Computed values

Crystal & Space group & System & Method & Result & measured \\
\hline
mercuric bromide & P-3m1 & - & HSE06 & computed least direct gap 2.81 eV & HgBr2 (Cmc21): band gap = 3.6 eV (diffuse reflectance) \\
YLiRb$_2$F$_6$ & Fm-3m & - & r2SCAN & electronic permittivity 2.17; lowest optical vibration at Γ 76 cm⁻¹; highest vibration at Γ, with the longitudinal shift 487 cm⁻¹; mean frequency of the polar vibrations 141 cm⁻¹ & - \\
rhombohedral Rb2KAu3As2 & #166 & temperature: 600, bands: hse06, doping: 20 & Boltzmann transport with scattering in proportion to the density of states (r2SCAN's bands fitted to HSE06's, with spin-orbit coupling) & Seebeck coefficient with 10²⁰ electrons per cm³ at 600 K, with scattering in proportion to the density of states -63 μV/K; Seebeck coefficient with 10²⁰ holes per cm³ at 600 K, with scattering in proportion to the density of states 265 μV/K & - \\
PdCaH & Pmma & - & r2SCAN & volume 15.1 Å³/atom & - \\
Cu$_4$NaS$_4$ & P-3m1 & - & r2SCAN+rVV10 & density 4.55 g/cm³; energy above competing phases 7 meV/atom; cohesive energy 3.80 eV/atom; states at Fermi level 0.25 per eV per atom & - \\
LaCdGa & P63mc & - & PBEsol & net moment 0.00 μB/atom & - \\
Tl$_4$GeS$_4$ & Cc & - & r2SCAN+rVV10 & net moment 0.00 μB/atom & - \\
sodium bismuth fluoride & R-3m & - & HSE06 & computed band gap 5.96 eV & - \\
lithium hydride & Fm-3m & - & the Bethe-Salpeter equation for an X-ray absorption spectrum (on r2SCAN's bands) & cross-section at the first peak of the Li K edge by the Bethe-Salpeter equation 8.150 Mb & - \\
HgCdI4 & Pban & - & HSE06 & computed band gap 2.40 eV & - \\
AlCuTeSe & Pmm2 & - & HSE06 & energy of formation -0.63 eV/atom & - \\
TlK$_2$AsS$_3$ & P2$_1$3 & - & G0W0 from r2SCAN (with r2SCAN's spin-orbit coupling added) & computed least direct gap by G0W0 with spin-orbit coupling 3.75 eV; computed excess of the least direct gap over the band gap by G0W0 with spin-orbit coupling 0.10 eV & - \\
B$_2$Rh$_3$Sm & #191 & - & r2SCAN & density 10.01 g/cm³; energy above competing phases 7 meV/atom; states at Fermi level 0.38 per eV per atom & - \\
Al$_3$Ga$_2$NiTh$_3$ & P-62m & - & r2SCAN & resistivity at 300 K of a square wire 8 nm wide in r2SCAN 87.1 μΩ cm & - \\
ordered Mg$_{1.5}$Cd$_{1.5}$Ag$_6$Al & R32 & wavelength: 633, thickness: 10 & PBEsol, from the optical spectrum & plasma energy of the free electrons 4.10 eV & - \\
scheelite-type PbWO4 & I41/a & - & r2SCAN with spin-orbit coupling & spin splitting at the valence edge in r2SCAN 0.000 meV; Rashba coefficient of the valence edge in r2SCAN 0.00 eV Å; spin splitting at the conduction edge in r2SCAN 0.000 meV; Rashba coefficient of the conduction edge in r2SCAN 0.00 eV Å; valley splitting of the valence edge in r2SCAN 0.000 meV & - \\